We ran r2SCAN+D3(BJ) on P2Te3 [P-3m1, No. 164] (with the lattice vectors of As2Te3) and found that its ⟨dNN⟩ is 2.799 angstrom and its ⟨d⟩ from the P site to its 6 NNs is 2.838 angstrom.

When Ru6CuRhAl16 [C2/m, No. 12] is calculated with PET-OMAD-S (machine-learned potential), the average volume per atom is 13.7 A^3/atom.

We ran DD-r2SCANH on C6H6N2O5 [P21/c] and found that its calculated direct band gap is 6.449 eV.

When BeHg3S4 [I-42m, No. 121] is calculated with B3LYP, the calculated direct band gap is 1.665 eV.

We ran r2SCAN meta-GGA on Ti2MoRh [P4/mmm, No. 123] (33% unlike-species pairs, P4/mmm ordering) and found that its average volume per atom is 15.2 A^3/atom.

When MgScAl6 [P4/mmm] (+1% biaxial strain in the (001) plane) is calculated with r2SCAN meta-GGA, the a-axis lattice constant is 5.852 angstrom, the crystal density is 2.751 g/cm3, the ⟨dNN⟩ is 2.900 angstrom and the strain perpendicular to the (001) plane is -0.493 %.

When Sc5P4S [I4/mmm] (at 9 GPa) is calculated with HSE06 hybrid DFT, the DOS near EF (about ±0.2 eV) is 0.147 states/eV per atom.

When Co2NiGeSi2 [P4/mmm, No. 123] is calculated with DFT (PBEsol), the average volume per atom is 11.1 A^3/atom.

We ran SevenNet-0 (machine-learned potential) on ordered Cd0.8Hg0.2O [C2/m, No. 12] and found that its average volume per atom is 13.9 A^3/atom.

When Ca2AgBiS4 [P2/m] is calculated with DFT (PBEsol), the formation energy is -1.17 eV per atom.

When CsAgCdS2 [P2/c, No. 13] is calculated with PET-OMAD-S (machine-learned potential), the formation energy is -0.70 eV per atom.

Experimentally, MgCuSb (F-43m) has a volume of 19.55 Å³/atom (diffraction). We ran r2SCAN meta-GGA on half-Heusler MgCuSb [F-43m] and found that its average volume per atom is 19.7 A^3/atom.

When C28H22O2S4 [P21/c, No. 14] (pressure: 2 GPa) is calculated with HSE06+D3(BJ), the lowest ω_opt(Γ) (< 0 if imaginary) is 16.42 cm⁻¹.

When Rb2SrCdAs2 [P-4m2, No. 115] is calculated with PET-OMAD-S (machine-learned potential), the Hill shear modulus is 12.02 GPa, the VRH Young's modulus is 30.74 GPa, the elastic constant C11 is 42.03 GPa, the elastic constant C12 is 16.28 GPa, the elastic constant C13 is 14.37 GPa and the elastic constant C33 is 35.41 GPa.

We ran r2SCAN meta-GGA on MgZrIrCo [P-43m, No. 215] and found that its magnetic moment is 0.16 μB/atom.

We ran HSE06 hybrid DFT on K2SrCdSb2 [P-4m2, No. 115] (with the lattice vectors of Rb2SrCdSb2) and found that its calculated direct band gap is 1.019 eV.